Crystal  Space group  Case  Functional  Mean atomic volume [A^3/atom]  experiment
MnAgCu2  R-3m  at 5 GPa  PBEsol  12.9  -
SnTe  #194  -  SevenNet-0 (machine-learned potential)  33.4  SnTe (Fm-3m): volume 31.11 Å³/atom (diffraction)
NbRh2Zn  #225  -  r2SCAN  14.7  -
GeSi10C5  #156  external pressure of 8 GPa  r2SCAN  12.1  -